At the DFT (PBE) level, titanium nitride (001) (10.5 Å thick film) shows a mean density of states in a window of roughly ±0.2 eV centred on EF of 0.418 states/eV per atom.

According to PBE+D3(BJ), a nanosheet of indium monotelluride [#194] (2 layers thick) has a cleavage energy of 0.3 J m⁻².

According to DFT (PBE), AgGeSc (101̄0) [#189] (3.9 Å thick film) has a mean density of states in a window of roughly ±0.2 eV centred on EF of 1.018 states/eV per atom.

According to DFT (PBEsol), the (110) surface of B2 NiAl [Pm-3m] (6.1 Å film) (remark: doubtful: it includes the strain energy of another functional's geometry) has a γ_surf of 1.8 J m⁻².

According to PBE+D3(BJ), a nanosheet of MoNbSe₄ [#8] (1-layer) has an average nearest-neighbor distance ⟨dNN⟩ of 2.552 Å, a vertical distance between the top and bottom atoms of 3.384 Å, a unit cell dimension a of 3.362 Å and a lattice constant b of 5.824 Å.

According to DFT-LDA, a Hᵢ[0] center in zinc blende Si₀.₅Ge₀.₅ (32 atoms per supercell) has a max. displacement of host atoms of 0.494 Å.

According to DFT (PBEsol), AlGa₂N₆Sc₃ [#12] has a harmonic mean of the directional hole effective masses of 0.582 mₑ.

At the DFT (PBE) level, As₄B₃Ga [#215] shows an electron effective mass m* of 0.26 mₑ.

At the DFT-LDA level, a nanosheet of vanadium(III) chloride [#148] (2 layers thick) shows a calculated VBM–CBM gap of 0.0 eV. Experiment gives VCl3 (R-3) a band gap of 2.08 eV (film, 1 layer, 4.3 K, scanning tunnelling spectroscopy).

According to HSE06@PBE, boron nitride [#187] has a calculated minimum direct band gap of 5.832 eV. As measured, BN (hexagonal (layered), P63/mmc) has a smallest direct gap of 6.42 eV (film, 300 K, photocurrent excitation spectroscopy).

According to DFT (PBEsol), Al₄Ir₂NiRu (101̄0) [#166] (6.0 Å thick film) has a mean density of states in a window of roughly ±0.2 eV centred on EF of 0.465 states/eV per atom.

At the DFT (PBE) level, tin dioxide (0001) [#154] (8.3 Å thick film) (remark: doubtful: it includes the strain energy of another functional's geometry) shows a γ_surf of 0.6 J m⁻².

At the PBE+D3(BJ) level, ordered HfTe₁.₅Se₀.₅ [#156] (remark: doubtful: the cell and its end members may not have kept one structure) shows a mixing energy relative to HfSe₂ and HfTe₂ in the P3̄m1 structure of 6.827 meV per atom.

According to rVV10, a Se_S center (site 3 of 4) in Mo₃S₄Te₄W [#156] (1/16 substitution) has an energy of substitution of 0.4 eV.

At the DFT-LDA level, TiReFeCo [P4mm] shows a mean density of states in a window of roughly ±0.2 eV centred on EF of 1.319 states/eV per atom, an average vF of 1.778 10⁵ m/s, a spin polarisation in the vicinity of the Fermi level of -27.28 % and a highest spin magnetic moment among all atomic sites of 1.219 Bohr magnetons.

At the DFT (PBEsol) level, the (001) surface of TiGe2O6 [C2] (17.3 Å film) shows an average nearest-neighbor distance ⟨dNN⟩ of 1.748 Å, a slab thickness d between the centres of the outermost atoms of 15.04 Å and a shortest interatomic contact of 1.723 Å.

According to DFT (PBEsol), a (100) film of Ta3B2 (about 9 Å thick) has a work function φ of 4.3 eV.

According to DFT (PBEsol), rock salt hafnium carbide (110) (8.1 Å thick film) has an average nearest-neighbor distance ⟨dNN⟩ of 2.231 Å, a slab thickness d between the centres of the outermost atoms of 6.418 Å and a shortest interatomic contact of 2.173 Å.

At the DFT (PBE) level, manganese antimonide (112̄0) [#194] (4.0 Å thick film) shows a total magnetic moment per atom of 1.5 μB/atom.

According to LDA+U, a nanosheet of GeO₃Ti [#148] (1-layer) has an electron affinity of 3.8 eV.

According to DFT (PBE), AlFe2Co3 [P-3m1] has a mean density of states in a window of roughly ±0.4 eV centred on EF of 0.478 states/eV per atom, a spin polarisation in the vicinity of the Fermi level of -19.61 % and a highest spin magnetic moment among all atomic sites of 2.762 Bohr magnetons.

According to DFT (PBE), the (11-20) surface of HfWN2 [P-6m2] (4.4 Å film) has an average nearest-neighbor distance ⟨dNN⟩ of 2.100 Å, a slab thickness d between the centres of the outermost atoms of 2.989 Å and a shortest interatomic contact of 2.025 Å.

At the WC level, a Sb_Ge center (site 4 of 5) in ordered Ge₀.₆₂₅Si₀.₃₇₅ [#156] (1/20 substitution) shows a calculated E_gap (HOMO-LUMO) of 0.000 eV.

According to r2SCAN meta-GGA, a P_Ge center (site 1 of 5) in ordered Sn₀.₂₅Ge₀.₆₂₅Si₀.₁₂₅ [#156] (doped with 20% phosphorus) has a mean density of states in a window of roughly ±0.4 eV centred on EF of 0.332 states/eV per atom.